1. cubic MoC [Fm-3m]: DFT-r2SCAN density of states within about 0.2 eV of the Fermi level 0.616 states/eV per atom, mean Fermi velocity 6.118 10⁵ m/s
2. tetragonal Ni5PtCoFe [P4/mmm], -1.2% uniaxial strain along [110]: DFT-PBE net magnetic moment 1.02 μB per atom
3. tetragonal Pd2CaGe2 [I4/mmm], on the lattice of CaNi2Ge2: DFT-PBE density of states within about 0.2 eV of the Fermi level 0.533 states/eV per atom
4. orthorhombic BiSrO2Cl [Cmcm], on the lattice of SrBiO2Br: PBE+D3(BJ) theoretical smallest direct gap 3.453 eV [expt.: unstrained BiSrO2Cl (Cmcm): band gap = 3.5 eV (powder)]
5. trigonal Sn6Cu3AuCo2 [P312], +1.2% uniaxial strain along [11-20]: MACE-MPA-0 (machine-learned potential) energy relative to the unstrained cell 0.625 meV/atom, uniaxial stress, positive in tension 0.867 GPa
6. tetragonal HfSrO3: HSEsol theoretical band gap 5.69 eV [expt.: HfSrO3 (cubic perovskite, Pm-3m): band gap = 6.1 eV]
7. hexagonal HfSiC2 [P63mc], +1% biaxial strain in the (0001) plane: DFT-PBEsol theoretical smallest direct gap 1.046 eV
8. orthorhombic Nb3W2 [Fmmm]: DFT (LDA) density of states within about 0.2 eV of the Fermi level 0.750 states/eV per atom
9. tetragonal PdRh [P4/mmm], -1.2% uniaxial strain along [110]: DFT-PBE density of states within about 0.2 eV of the Fermi level 1.916 states/eV per atom, mean Fermi velocity 3.361 10⁵ m/s, energy relative to the unstrained cell 1.399 meV/atom, uniaxial stress, positive in tension -2.138 GPa
10. monoclinic V3MnLi2O10 [Pm]: PBE+U lattice constant a 4.808 Å, lattice constant b 3.593 Å, lattice constant c 11.62 Å, β of the conventional cell 91.00 °
11. Sc2TaNbO8 [P2]: DFT-r2SCAN formation energy -3.46 eV per atom
12. Ge2STe [Cm], at 8 GPa: WC (remark: doubtful: the gap is so narrow that the bands may be crossed or inverted) theoretical band gap 0.11 eV